Calculated properties

Ca$_3$Hf$_3$Si$_2$C$_2$ [P$\bar{4}$m2]
functional: PET-MAD-S 1.6 (machine-learned potential)
bulk elastic modulus: 97 GPa

Fe$_2$TeO$_6$ [P4$_2$/mnm], alternating spin-up and spin-down (100) planes
functional: r2SCAN+rVV10
largest local spin magnetic moment μ$_{spin}$: 3.866 μB
lab value: Fe2TeO6 (tetragonal, P42/mnm): ordered moment 4.2 μB (for Fe, neutron diffraction)

InSbSeTe2 [P21/m]
functional: PET-OMAD-S+D3(BJ) (machine-learned potential)
lowest zone-centre optic mode frequency (negative when imaginary): 49.10 cm^-1

ordered PdGe$_{0.125}$Si$_{0.875}$ [Cm]
functional: SevenNet-0 (machine-learned potential)
remark: doubtful: it relaxed to a cell whose proportions differ from the given one's by over 8%
mean atomic volume: 15 Å³/atom

NbWS4 [P-6m2], -0.5% biaxial strain in the (0001) plane
functional: PBE+D3(BJ)
mean atomic volume: 18 Å³/atom

willemite-II Si$_3$N$_4$ [I$\bar{4}$3d], +2% [111] uniaxial strain
functional: GGA-PBEsol
mean atomic volume: 10 Å³/atom
lab value: unstrained Si3N4 (P63/m): volume 10.39 Å³/atom (200 K, diffraction)

Co3Ag3Sn2 [R3m], spins ferromagnetic
functional: r²SCAN
magnetic moment: 0.6 μB/atom

ZrSi$_5$C$_6$ [P3m1]
functional: GGA-PBEsol
electron effective mass: 0.30 m_e

rhombohedral Bi, -1.5% [1$\bar{1}$00] uniaxial strain
functional: AM05
mean atomic volume: 35 Å³/atom
lab value: unstrained Bi (R-3m): volume 35.39 Å³/atom (diffraction)

alpha-NaOH, -1.5% [100] uniaxial strain
functional: LAK
electron effective mass: 0.50 m_e

ScSbSeSTe, ultrathin sheet, in-plane strain: +1%, biaxial
functional: GGA-PBE
remark: doubtful
EA: 4.7 eV

B6N5P [R3]
functional: GGA-PBEsol
ε(0): 8

Sc$_4$C$_3$N [Pm$\bar{3}$m]
functional: LDA (VWN)
calculated band gap: 0.0 eV

Pb3CGe2 [P3m1]
functional: GGA-PBE
bulk elastic modulus: 42 GPa

ordered Si$_{0.5}$Ge$_{0.5}$ [Pmna]
functional: GFN1-xTB (tight binding)
lowest zone-centre optic mode frequency (negative when imaginary): 64.56 cm^-1

3C-AlN, (111) plane strained biaxially by -1%
functional: HSE
calculated E$_g$^dir: 5.852 eV
lab value: AlN (F-43m): smallest direct gap 5.93 eV (film, spectroscopic ellipsometry)

Sr$_2$OF$_2$ [Cmmm]
functional: GGA-PBEsol
E$_{form}$: -3.2 eV/atom

La$_2$FeAlO$_6$ [P4/mmm]
functional: CHGNet 0.3.0 (machine-learned potential)
remark: without LO-TO splitting
maximum zone-center phonon frequency (no LO-TO splitting): 640 cm^-1

CrZrO$_3$ [Pnma]
functional: GGA-PBE
remark: not the ground state
magnetic moment: 0.8 μB/atom

AgBiGe$_2$P$_4$ [I$\bar{4}$], (001) plane strained biaxially by -1%
functional: PBEsol+D3(BJ)
density of states within about 0.2 eV of the Fermi energy: 0.156 states/eV per atom

Ta2NbPO10 [Amm2]
functional: PBE0
calculated band gap: 5.5 eV

Na$_3$PAs$_2$Br$_2$ [Fmm2]
functional: PBE+D4
remark: doubtful: it includes the strain energy of another functional's geometry
E$_{form}$: -0.6 eV/atom

breithauptite (NiSb), (0001) plane strained biaxially by +1%
functional: GGA-PBEsol
mean atomic volume: 17 Å³/atom
lab value: unstrained NiSb (P63/mmc): volume 17.22 Å³/atom (diffraction)

fluorite-type LaH$_2$ [Fm$\bar{3}$m]
functional: GGA-PBEsol
lowest zone-centre optic mode frequency (negative when imaginary): 838.9 cm^-1

Ti3VC2N2 [R-3m], -1.6% uniaxial strain along [0001]
functional: GGA-PBE
mean atomic volume: 9 Å³/atom

ordered In$_{0.2}$Ga$_{0.6}$Al$_{0.2}$As [R3m]
functional: r2SCAN+rVV10
hole eff. mass (directional harmonic avg.): 0.111 m_e

Ge2SiC [P3m1], -1.5% biaxial strain in the (0001) plane
functional: GGA-PBE
unit-cell parameter a: 3.534 Å
c lattice constant: 6.108 Å
calculated density: 4.658 g/cm^3
mean nearest-neighbor separation: 2.116 Å
shortest Si–neighbor distance in the first coordination shell: 2.295 Å
longest Si–X distance (X = first-shell neighbor): 2.427 Å

ordered Ge$_{0.75}$Si$_{0.25}$O$_2$ [C2], (010) plane strained biaxially by -0.8%
functional: PET-MAD-S 1.6+D3(BJ) (machine-learned potential)
mean atomic volume: 14 Å³/atom

AuInSTe [R3m]
functional: PET-OMAD-S (machine-learned potential)
arithmetic mean of the Voigt and Reuss shear moduli: 9.03 GPa
Hill-averaged Young's modulus: 25.42 GPa
elastic stiffness c11: 83.12 GPa
elastic stiffness c12: 56.05 GPa
elastic stiffness c13: 23.18 GPa
elastic stiffness c33: 59.68 GPa

InAu3O2 [Pmma]
functional: MACE-MPA-0 (machine-learned potential)
remark: doubtful: it relaxed to a cell whose proportions differ from the given one's by over 8%
E$_{form}$: -0.2 eV/atom

GeSi9 [R3m], -1.6% uniaxial strain along [0001]
functional: PET-OMAD-S (machine-learned potential)
strain energy E$_s$: 2.375 meV/atom
uniaxial stress (+ tensile, − compressive): -2.346 GPa

ScTaO$_4$ [I$\bar{4}$m2], -1.5% [100] uniaxial strain
functional: r²SCAN
calculated E$_g$^dir: 3.504 eV